CrB-type PrNi was studied in LAK, where its heat of formation equals -0.14 eV/atom. In experiments on it, the formation enthalpy is -56.19 kJ/mol (powder, high-temperature direct synthesis calorimetry).
aluminium chloride (AlCl3) (C2/m, monoclinic) was studied in vdW-DF2, where its heat of formation equals -1.77 eV/atom. When AlCl3 (C2/m) is measured, the formation enthalpy is -704.3 kJ/mol (298.15 K, evaluated thermochemical table).
Within DFT (r2SCAN), Rb3Ti3O(PO4)3(P2O7) (Pca21, orthorhombic) is found to have a heat of formation of -2.76 eV/atom.
Tl2Cu2SnS4 (Ibam, orthorhombic) was studied in MS2, where its heat of formation equals -0.28 eV/atom.
hexagonal Pd2Ge was studied in vdW-DF3-opt2, where its heat of formation equals -0.53 eV/atom.
Within vdW-DF3-opt2, lithium metagermanate (Li2GeO3) (Cmc21, orthorhombic) is found to have a heat of formation of -2.12 eV/atom.
indium antimonide-I was studied in vdW-DF3-opt2, where its heat of formation equals -0.07 eV/atom. Measurements on it find a formation enthalpy of -30.5 kJ/mol, or -0.158 eV/atom.
AlB2-type tantalum diboride (P6/mmm, hexagonal) was studied in DFT-PBE, where its heat of formation equals -0.65 eV/atom. In experiments on TaB2 (P6/mmm), the formation enthalpy is -209.2 kJ/mol (hexagonal, 298 K).
Within revPBE, monazite-type lead chromate (remark: it relaxed far from the starting structure) is found to have a heat of formation of -1.59 eV/atom. Experiment gives it a formation enthalpy of -930.9 kJ/mol (298.15 K).
Within BEEF-vdW, Ba2In2Se5 (Pbca, orthorhombic) is found to have a heat of formation of -1.31 eV/atom.
ICl (P21/c) was studied in vdW-DF-cx, where its heat of formation equals -0.24 eV/atom. Experimentally, ICl (P21/c) has a formation enthalpy of -8.4 kcal/mol (298 K).
Within HSEsol, rubidium graphite (RbC8) (Fddd, orthorhombic) is found to have a heat of formation of -0.05 eV/atom. In the lab, RbC8 (Fddd) shows a formation enthalpy of -47.8 kJ/mol.
Within vdW-DF2, rock-salt magnesium oxide is found to have a heat of formation of -3.08 eV/atom. In the lab, MgO (Fm-3m) shows a formation enthalpy of -601.6 kJ/mol, or -3.118 eV/atom.
Within PBE+D3, K2CuGa3Se6 (C2/c) is found to have a heat of formation of -0.80 eV/atom.
willemite-type zinc germanate was studied in BLYP, where its heat of formation equals -1.62 eV/atom.
Pt2Si (I4/mmm) was studied in vdW-DF2, where its heat of formation equals -0.52 eV/atom. As measured, Pt2Si (I4/mmm) has a formation enthalpy of -213.4 kJ/mol.
Within r²SCAN+rVV10, CrB-type scandium monosilicide is found to have a heat of formation of -0.89 eV/atom.
A15 Nb3Au was studied in DFT (r2SCAN), where its heat of formation equals -0.12 eV/atom.
Within revPBE, orthorhombic thulium orthoferrite is found to have a heat of formation of -2.30 eV/atom.
Within DFT-PBE, antifluorite potassium sulphide is found to have a heat of formation of -1.08 eV/atom. In the lab, it shows a formation enthalpy of -91 kcal/mol (298 K).
Within BEEF-vdW, 3R-copper indium oxide is found to have a heat of formation of -1.16 eV/atom.
Within LAK, δ-AuSn (P63/mmc) is found to have a heat of formation of 0.01 eV/atom. In experiments on AuSn (P63/mmc), the formation enthalpy is -30.5 kJ/mol, or -0.158 eV per atom (at 273 K, by metal solution calorimetry).
barium iridate (BaIrO3) (Pm-3m, cubic) was studied in r²SCANh, where its heat of formation equals -1.69 eV/atom.
Within SCAN, cesium carbonate (Cs2CO3) (P21/c, monoclinic) is found to have a heat of formation of -1.91 eV/atom. Experimentally, it has a formation enthalpy of -1139.7 kJ/mol (298 K).
CuAl2-type diiron boride was studied in PBE0, where its heat of formation equals -0.16 eV/atom. Experimentally, Fe2B (I4/mcm) has a formation enthalpy of -71 kJ/mol.
ytterbium telluride (YbTe) (Fm-3m, cubic) was studied in HSE06, corrected for spin-orbit coupling, where its heat of formation equals -1.75 eV/atom.
Within DFT (r2SCAN), half-Heusler LiCdP (F-43m) is found to have a heat of formation of -0.57 eV/atom.
Within B3LYP, La4Cu6MnS10 (P-1, triclinic) is found to have a heat of formation of -1.45 eV/atom.
Within vdW-DF-cx, hexagonal indium nitride is found to have a heat of formation of -0.02 eV/atom. When it is measured, the formation enthalpy is -4.8 kcal/mol (298 K).
Within RPBE, Zr5Sn3 (P63/mcm, hexagonal) is found to have a heat of formation of -0.53 eV/atom. Experimentally, it has a formation enthalpy of -569.6 kJ/mol, or -0.7379 eV/atom (direct synthesis calorimetry).
delta′-LiAl3 was studied in r²SCAN+D4, where its heat of formation equals -0.07 eV/atom.
Within hybrid DFT (HSE06), inverse spinel cobalt gallate (Imma, orthorhombic) is found to have a heat of formation of -1.85 eV/atom.